DFT results

optB88-vdW predicts that C16H4F6P2Se2 (P-1, No. 2) has a hole effective mass (harmonic mean over directions) of 2.682 mₑ.
MACE-MPA-0 (machine-learned potential) predicts that Ru3Ge (Fm-3m, No. 225) has a wavenumber of the lowest-lying optical phonon at the Brillouin zone centre (negative if imaginary) of 109.2 cm⁻¹.
DFT-PBEsol gives wurtzite CdSe (P63mc) (-2.4% uniaxial strain along [1-100]) a hole effective mass (harmonic mean over directions) of 0.157 mₑ, an E(ε) − E(0) of 2.109 meV atom⁻¹ and an axial stress under uniaxial loading (tensile positive) of -0.972 GPa. Experiment gives unstrained CdSe (P63mc) a hole mass of 0.6 m_e (density-of-states).
rev-vdW-DF2 predicts that h-BN (P63/mmc) (-4.5% biaxial strain in the (0001) plane) has an E(ε) − E(0) of 138.2 meV atom⁻¹ and a mean in-plane normal stress in the tension-positive convention of -61.29 GPa.
PET-MAD-S 1.6 (machine-learned potential) predicts that ScY2BN4 (Pmmm, No. 47) (remark: without LO-TO splitting) has a highest phonon wavenumber at q = 0 (without LO–TO splitting) of 670 cm⁻¹.
EV93 predicts that SnNiCu2 (R3m, No. 160) (at 2.5 GPa) has a computed band gap of 0.00 eV.
DFT (LDA) predicts that hcp Co (P63/mmc, No. 194) has a computed band gap of 0.00 eV. When it is measured, the band gap is 0 eV (a metal, no gap).
r²SCAN+SOC gives GaPt6Ge (I-42m, No. 121) (-1.6% biaxial strain in the (001) plane) a DOS near EF (about ±0.2 eV) of 0.578 states/eV per atom.
DFT (LDA) gives CaSnC2O6 (R-3) (+3% biaxial strain in the (0001) plane, other dimensions held) an average electron effective mass of 1.15 mₑ.
rVV10 gives ordered Ga0.875Al0.125S (P3m1, No. 156) a wavenumber of the lowest-lying optical phonon at the Brillouin zone centre (negative if imaginary) of 15.35 cm⁻¹.
TPSS gives SiSe2 (C2221, No. 20) (remark: doubtful) an average electron effective mass of 1.76 mₑ.
MS1 predicts that NbCo2NiSi5 (P3m1) has a DOS near EF (about ±0.2 eV) of 0.224 states/eV per atom.
DFT-r2SCAN predicts that rutile-type RuO2 (+0.5% biaxial strain in the (110) plane) has a DOS near EF (about ±0.2 eV) of 0.511 states/eV per atom, an E(ε) − E(0) of 0.989 meV atom⁻¹ and a mean in-plane normal stress in the tension-positive convention of 3.377 GPa.
MACE-MPA-0 (machine-learned potential) predicts that IrSnS4 (P2/m) (remark: doubtful: it includes the strain energy of another functional's geometry) has a formation enthalpy of -0.33 eV atom⁻¹.
DFT-r2SCAN gives CuAu2 (Cmcm, No. 63) (+2% biaxial strain in the (001) plane) a DOS near EF (about ±0.2 eV) of 0.273 states/eV per atom, an E(ε) − E(0) of 4.386 meV atom⁻¹ and a mean in-plane normal stress in the tension-positive convention of 2.362 GPa.
TASK predicts that C2H8N2 (P21/c) (remark: doubtful) has a hole effective mass (harmonic mean over directions) of 1.571 mₑ.
r²SCAN+D3(BJ) predicts that Hf2Te3SeCl4 (Cm, No. 8) has a formation enthalpy of -1.36 eV atom⁻¹.
vdW-DF3-opt1 predicts that Cs3LiPd2H4 (Amm2) (remark: doubtful) has a hole effective mass (harmonic mean over directions) of 1.020 mₑ.
DFT-HSE06 predicts that Al5As4Bi (I-4, No. 82) has a density ρ of 4.382 g/cc, a mean nearest-neighbour (NN) spacing of 2.486 angstrom, a lattice parameter a of 9.169 angstrom, a c-axis length of 5.802 angstrom and a ⟨dNN⟩ (Bi site, 4-fold coordination) of 2.688 angstrom.
HISS gives C16H2Br2F10N4 (P-1, No. 2) (at 6 GPa) a computed direct gap Eg,dir of 2.814 eV and a hole effective mass (harmonic mean over directions) of 1.768 mₑ.
TASK predicts that ordered Sb1.5P1.5AsAl (R3m, No. 160) has a DOS near EF (about ±0.2 eV) of 0.279 states/eV per atom.
DFT-r2SCAN gives Sn4NiPd (P4/mmm, No. 123) (+2.25% uniaxial strain along [001]) a computed band gap of 0.00 eV.
DFT-r2SCAN gives Cr3C2 (P4/mbm, No. 127) (+1.5% biaxial strain in the (110) plane) a lattice parameter a of 5.215 angstrom, a c-axis length of 3.143 angstrom, a density ρ of 6.996 g/cc, a mean nearest-neighbour (NN) spacing of 1.943 angstrom, a minimum first-shell distance around Cr of 2.103 angstrom and a distance from Cr to its farthest first-shell neighbor of 2.230 angstrom. Experiment gives unstrained Cr3C2 (D5_10 type, Pnma) a density of 6.7 g/cm³ (X-ray).
r²SCAN+D3(BJ) predicts that C14H14N4O4 (P-1, No. 2) (+3% biaxial strain in the (001) plane) (remark: doubtful) has an average electron effective mass of 3.05 mₑ.